Hf3PtS3Se5 (space group P3m1) by LAK → mean electron effective mass 0.57 electron masses
Cd2ZnTe3 (space group P3m1), -1.2% biaxial strain in the (0001) plane by PBE → energy relative to the unstrained cell 2.444 meV/atom, mean in-plane stress, positive in tension -0.863 GPa
ordered Ge₂.₅Si₀.₅N₄ (space group No. 166), +2% biaxial strain in the (10-10) plane by PBEsol → energy relative to the unstrained cell 12.68 meV/atom, mean in-plane stress, positive in tension 10.37 GPa
Mg1 S6 Zn5 (space group No. 156), on the lattice of CdZn5S6 by PBE0@PBE → calculated smallest direct gap 4.142 eV
CdCl2-type CoCl₂, -0.8% uniaxial strain along [11-20] by LDA+U → largest spin moment on one atom 2.690 μB [observed: unstrained CoCl2 (rhombohedral, R-3m): ordered moment = 3.1 μB (for Co, neutron diffraction)]
ordered Mg₀.₅Zn₀.₅WO₄ (space group No. 3), -2% biaxial strain in the (001) plane by PBE → lattice constant a 4.644 Å, lattice constant b 5.665 Å, lattice constant c 5.057 Å, density 7.307 g/cm³, mean distance to the nearest neighbour 1.889 Å, shortest distance from Mg to its first shell of neighbours 2.062 Å
Cd7 S1 Se2 Te4 (space group No. 8), -0.8% biaxial strain in the (001) plane by PBE → energy relative to the unstrained cell 0.696 meV/atom, mean in-plane stress, positive in tension -0.342 GPa
Si3C2Ge (space group Imm2), +0.8% uniaxial strain along [100] by PBEsol → lattice constant a 3.230 Å, lattice constant b 10.12 Å, lattice constant c 4.808 Å, density 3.824 g/cm³, mean distance to the nearest neighbour 1.984 Å, shortest distance from C to its first shell of neighbours 1.913 Å
L10 AuCu (space group P4/mmm), +1% biaxial strain in the (001) plane, other dimensions held by LDA → lowest optical phonon at the zone centre (negative if imaginary) 142.2 cm⁻¹
As3 S12 Sb1 Zr2 (space group No. 6) by r2SCAN → volume 29 Å³ per atom
Se3 Te1 (space group No. 123), +0.8% uniaxial strain along [001] by r2SCAN+D3(BJ) → density of states within about 0.2 eV of the Fermi level 0.496 states/eV per atom, mean Fermi velocity 12.67 10⁵ m/s, uniaxial stress, positive in tension 0.689 GPa
Ca2AsBr (space group P-6m2) by optB88-vdW → volume 33 Å³ per atom
Al1 V1 (space group No. 187), +3% biaxial strain in the (0001) plane by PET-OMat-S (machine-learned potential) → energy relative to the unstrained cell 22.72 meV/atom, mean in-plane stress, positive in tension 7.608 GPa
O6 Pb1 Sr1 Ti1 Zr1 (space group No. 25) by MACE-MPA-0 (machine-learned potential) → formation energy -2.9 eV per atom
N2 W1 (space group No. 194) by PBE → volume 10 Å³ per atom [observed: N2 W1 (R-3m): volume = 13.18 Å³/atom (diffraction)]
argutite (GeO₂), -3.6% uniaxial strain along [001] by rSCAN → volume 9 Å³ per atom [observed: unstrained GeO2 (P42/mnm): volume = 9.23 Å³/atom (diffraction)]
Li2TaNbO6 (space group R3), +1.6% biaxial strain in the (0001) plane, other dimensions held by mBJ → calculated band gap 4.4 eV
Cl3 Cr1, two-dimensional (2D) nanosheet, +3% biaxial strain in its plane by MS2 → largest spin moment on one atom 2.708 μB
TiNbRu4IrAl3 (space group Amm2), -2.25% biaxial strain in the (100) plane, other dimensions held by PBEsol → energy relative to the unstrained cell 26.46 meV/atom, mean in-plane stress, positive in tension -13.65 GPa
Ga1 N4 Y3 (space group No. 156) by LDA (VWN) → calculated band gap 0.8 eV
B2 HfCo by LDA → net magnetic moment 0.0 μB per atom
In2S3 (space group R-3c), +1.5% biaxial strain in the (11-20) plane by PBEsol → energy relative to the unstrained cell 2.908 meV/atom, mean in-plane stress, positive in tension 1.576 GPa
Al7 Co1 (space group No. 10), +3% biaxial strain in the (001) plane, other dimensions held by PET-OMAD-S (machine-learned potential) → energy relative to the unstrained cell 17.52 meV/atom, mean in-plane stress, positive in tension 5.708 GPa
WMoO6 (space group Cmm2) by r2SCAN (remark: doubtful) → mean electron effective mass 0.44 electron masses